Computed values

Compound, Space group, Case, Functional, Remark, Result, expt.
ZrTaC2, "R-3m, No. 166", -, PBEsol+SOC, -, "plasma energy ħω_p 6.0 eV; vF,rms 0.76 ×10⁶ m/s; sum of the spin-up and spin-down DOS at the Fermi energy 0.29 per eV per atom; electron–phonon coupling constant λ 0.52; electron-phonon coupling parameter for transport 0.61; phonon energy at 50% of the integrated transport EPC strength λtr 27 meV", -
SiS (silicon(II) sulfide), "Cmc2_1, No. 36", -, r2SCAN+SOC, "The undoped crystal's own electrons and holes change the coefficient by 10 μV/K or more up to 10¹⁹ per cm³ at 600 K and up to 10¹⁹ at 900 K, and the second set's often at heavier doping and lower temperature too. Those values, of which some even have their sign reversed, hang on the gap, and on giving electrons and holes the same relaxation time. r2SCAN usually makes a gap too narrow. HSE06 gives these bands a gap of 0.83 eV", "σa/τ (undoped, 300 K) 0.00096 ×10¹⁸ per Ω m s; σa/τ (undoped, 600 K) 0.081 ×10¹⁸ per Ω m s; σa/τ (undoped, 900 K) 0.46 ×10¹⁸ per Ω m s; intrinsic b-axis conductivity normalised by the relaxation time τ at 300 K 0.00068 ×10¹⁸ per Ω m s; intrinsic b-axis conductivity normalised by the relaxation time τ at 600 K 0.051 ×10¹⁸ per Ω m s; intrinsic b-axis conductivity normalised by the relaxation time τ at 900 K 0.25 ×10¹⁸ per Ω m s", -
Ca2NbO3N, "Cmc2_1, No. 36", holes, r2SCAN+SOC, "The holes are so heavy that they may hop rather than move in bands, which the calculation assumes", "S (900 K, doping 1e+18 cm⁻³) 880 μV/K; S (900 K, doping 1e+19 cm⁻³) 681 μV/K; S (900 K, doping 1e+20 cm⁻³) 483 μV/K; S (900 K, doping 1e+21 cm⁻³) 283 μV/K", -
AgCdGaTe3, "Cm, No. 8", -, HSE06+SOC, -, thermoelectric power of the undoped crystal along its lowest-resistivity direction at 300 K -181 μV/K; thermoelectric power of the undoped crystal along its lowest-resistivity direction at 600 K -119 μV/K; thermoelectric power of the undoped crystal along its lowest-resistivity direction at 900 K -110 μV/K; zero-doping Seebeck coefficient at 300 K in the second most conductive principal direction -713 μV/K; zero-doping Seebeck coefficient at 600 K in the second most conductive principal direction -370 μV/K; zero-doping Seebeck coefficient at 900 K in the second most conductive principal direction -238 μV/K, -
Pb3SnTe4, "Pm-3m, No. 221", holes, r2SCAN+SOC, "The undoped crystal's own electrons and holes change the coefficient by 10 μV/K or more up to 10¹⁹ per cm³ at 300 K, up to 10²⁰ at 600 K and up to 10²⁰ at 900 K, and the second set's often at heavier doping and lower temperature too. Those values, of which some even have their sign reversed, hang on the overlap, and on giving electrons and holes the same relaxation time. r2SCAN can close a real gap. HSE06 gives these bands no gap", (S²σ/τ)_max at T = 300 K 46 ×10¹⁰ W/(m K² s); (S²σ/τ)_max at T = 600 K 79 ×10¹⁰ W/(m K² s); (S²σ/τ)_max at T = 900 K 100 ×10¹⁰ W/(m K² s), -
Ge4Se3S, "P-1, No. 2", -, r2SCAN+rVV10, -, vib. free energy (50 K) 26 meV per atom; vib. free energy (100 K) 21 meV per atom; vib. free energy (200 K) -2 meV per atom; vib. free energy (298 K) -36 meV per atom; vib. free energy (600 K) -184 meV per atom; vib. free energy (1000 K) -440 meV per atom, -
Ni2AlSi, P63/mmc, -, r²SCAN, -, electron–phonon coupling constant λ 0.18; share of the total EPC constant due to the three lowest-frequency phonon branches 16 %; SC transition temperature (Tc) 0.00 K; anisotropic superconducting transition temperature 0.00 K; γ (with electron-phonon mass enhancement) 2.9 mJ/(K² mol of formula units); sum of the spin-up and spin-down DOS at the Fermi energy 0.26 per eV per atom, -
Ag2MnSnS4, "I-42m, No. 121", -, r²SCAN, -, vib. free energy (50 K) 31 meV per atom; vib. free energy (100 K) 25 meV per atom; vib. free energy (200 K) 2 meV per atom; vib. free energy (298 K) -32 meV per atom; vib. free energy (600 K) -177 meV per atom; vib. free energy (1000 K) -429 meV per atom, -
Zn2SiO5, "Imm2, No. 44", at 300 K, r²SCAN, -, frequency at which the normalised accumulated lattice thermal conductivity reaches 50% 46 1/cm; frequency at which the normalised accumulated lattice thermal conductivity reaches 90% 103 1/cm, -
Ba4Nb2TeO12, "R3m, No. 160", holes, r2SCAN+SOC, "The holes are so heavy that they may hop rather than move in bands, which the calculation assumes", "S (600 K, doping 1e+18 cm⁻³) 830 μV/K; S (600 K, doping 1e+19 cm⁻³) 632 μV/K; S (600 K, doping 1e+20 cm⁻³) 433 μV/K; S (600 K, doping 1e+21 cm⁻³) 231 μV/K", -
Fe2AlB2, Cmmm, -, r²SCAN, -, pressure derivative of the highest mode frequency 4.0 cm-1/GPa; Gruneisen parameter of the highest phonon mode 1.01; min. Grüneisen γ (modes ≥ 50 cm-1) 0.95; bulk modulus B 229 GPa, "bulk modulus = 162.4 GPa (298 K, mechanical resonance)"
Ca2CuCoN2, "Pmmm, No. 47", at 300 K, r²SCAN, -, κL 18 W m⁻¹ K⁻¹; phonon thermal conductivity of the isotopically pure crystal 19 W m⁻¹ K⁻¹; lattice thermal conductivity including grain-boundary scattering (100 nm grains) 14 W m⁻¹ K⁻¹; phononic thermal diffusivity 8.0 mm²/s; volumetric heat capacity at constant volume 2.30 MJ/(m³ K); heat-capacity-weighted relative anharmonic linewidth (% of phonon frequency) 1.1, -